Simulation summary

rev-vdW-DF2 predicts that 3R-molybdenum disulfide (R3m) ((0001)-plane biaxial strain: -0.75%) has a calculated band gap of 0.89 eV.

HSE06@PBE gives InHF2 (P4/mmm) ((001)-plane biaxial strain: +3%, cell clamped out of plane) a calculated band gap of 2.06 eV.

LDA gives Sn4Si4C5Ge3 (P3m1) ((0001)-plane biaxial strain: +2.4%) a density of states within about 0.4 eV of the Fermi level of 0.166 states/eV per atom.

PBEsol gives MgCdSSe (Pmm2) a static dielectric constant of 8.4.

PET-OMAD-S (machine-learned potential) gives Al2Sn (I4/mmm) (remark: doubtful: it relaxed to a cell whose proportions differ from the given one's by over 8%; without LO-TO splitting) a highest zone-center phonon of 259 cm⁻¹.

In the lab, Cu (Fm-3m) shows a volume of 11.79 Å³/atom (293 K, diffraction). PET-OMat-S (machine-learned potential) predicts that Cu (copper) (Fm-3m) has a volume of 11.8 Å³ per atom.

PBE gives Zn4HfSnO8 (P2/m) a density of 6.738 g/cm³, a mean distance to the nearest neighbour of 1.983 Å, a lattice constant a of 5.272 Å, a lattice constant b of 3.291 Å, a lattice constant c of 9.752 Å and a β of the conventional cell of 90.25 °.

PBEsol gives LuNbO4 (P-4m2) (at 12 GPa) a calculated smallest direct gap of 1.921 eV.